DFT results

N12 predicts that CsRb2I3 [P-3m1] has a mean atomic volume of 53.9 Å³/atom.
DFT (r2SCAN) gives CsBrF6 [R-3m] (+2.25% biaxial strain in the (11-20) plane) a mean atomic volume of 19.3 Å³/atom. In experiments on unstrained CsBrF6 (R-3), the volume is 17.48 Å³/atom (diffraction).
DFT (r2SCAN) predicts that ordered Ba0.5Ca0.5Eu2 [P4/mmm] has a mean atomic volume of 47.1 Å³/atom.
DFT (r2SCAN) predicts that ordered Mg0.2Zn0.8O [I4/m] has a mean atomic volume of 9.6 Å³/atom.
DFT (r2SCAN) predicts that Li2BeSnS4 [I-4] has a mean atomic volume of 19.7 Å³/atom.
r2SCAN+rVV10 gives Fe2Sc3Mg [P4/mmm] (remark: doubtful: the cells may be in different spin or electronic states, so their differences needn't come from the stated change) a mean atomic volume of 17.6 Å³/atom.
DFT (PBEsol) predicts that Ga2In2Sb3As [P3m1] has a mean atomic volume of 30.0 Å³/atom.
HISS predicts that Al2InScO6 [P-3m1] has a mean atomic volume of 10.4 Å³/atom.
r2SCAN+rVV10 gives Ge3S5Se [Cm] (+2% biaxial strain in the (001) plane) a mean atomic volume of 20.9 Å³/atom.
DFT (PBEsol) predicts that Cr3N [P6322] has a mean atomic volume of 9.9 Å³/atom.
GFN1-xTB (tight binding) predicts that TiSi3C4 [P3m1] has a mean atomic volume of 11.3 Å³/atom.
DFT (PBEsol) gives RbH2I [Pmmn] a mean atomic volume of 33.1 Å³/atom.
MACE-MPA-0 (machine-learned potential) gives HfS [F-43m] a mean atomic volume of 22.7 Å³/atom.
HISS predicts that Zn2HgCd2S5 [R3m] has a mean atomic volume of 22.9 Å³/atom.
DFT (PBEsol) predicts that Li2O [P42/mnm] (relaxed from the Pnnm structure) has a mean atomic volume of 9.4 Å³/atom. Experiment gives Li2O (Fm-3m) a volume of 8.23 Å³/atom (diffraction).
DFT (r2SCAN) predicts that Be3ZnSeTe3 [Pm] has a mean atomic volume of 22.7 Å³/atom.